Calculated properties

YInSe2 (yttrium indium selenide) (R3m) by HSE06 → computed largest spacing between adjacent energy levels near the Fermi level 1.148 eV, computed energy gap between occupied and unoccupied states 1.148 eV
Zn2Cl3Br (Pmm2) by r²SCANh → computed largest spacing between adjacent energy levels near the Fermi level 4.300 eV, computed energy gap between occupied and unoccupied states 4.300 eV
Ba2CdS3 (Pnma), Se substituting for S (site 1 of 3), 1 in 24 by HSE06 → computed largest spacing between adjacent energy levels near the Fermi level 3.148 eV, computed energy gap between occupied and unoccupied states 3.148 eV
TiSi2C3 (P3m1), point defect Hf_Ti, 1 in 9 by PBEsol → computed largest spacing between adjacent energy levels near the Fermi level 1.107 eV, computed energy gap between occupied and unoccupied states 1.107 eV
chalcopyrite copper aluminum sulfide (I-42d), point defect Te_S, 1 in 16 by HSE06 → computed largest spacing between adjacent energy levels near the Fermi level 2.747 eV, computed energy gap between occupied and unoccupied states 2.747 eV [experiment: undoped CuAlS2 (I-42d): band gap 3.46 eV]
ordered Ga0.5Al0.5P0.875As0.125 (P1), neutral point defect Al_Ga (site 2 of 4), 32-atom cell by N12-SX → computed largest spacing between adjacent energy levels near the Fermi level 2.312 eV, computed energy gap between occupied and unoccupied states 2.312 eV
K2TeI4 (I4/mmm) by r2SCAN → computed largest spacing between adjacent energy levels near the Fermi level 1.661 eV, computed energy gap between occupied and unoccupied states 1.661 eV
ScGa2AlN4 (Cmmm) by HSE06 → computed largest spacing between adjacent energy levels near the Fermi level 1.648 eV, computed energy gap between occupied and unoccupied states 1.648 eV
ordered Cd0.5Zn0.5S (Cm) by r²SCANh → computed largest spacing between adjacent energy levels near the Fermi level 2.552 eV, computed energy gap between occupied and unoccupied states 2.552 eV
GaAl5As5Sb (Pm) by PBEsol → computed largest spacing between adjacent energy levels near the Fermi level 0.793 eV, computed energy gap between occupied and unoccupied states 0.793 eV
ZnInNO (Pmc2_1) by HSE06 → computed largest spacing between adjacent energy levels near the Fermi level 1.102 eV, computed energy gap between occupied and unoccupied states 1.102 eV
Cs4HClBr2 (P2/m) by HSE06 → computed largest spacing between adjacent energy levels near the Fermi level 4.193 eV, computed energy gap between occupied and unoccupied states 4.193 eV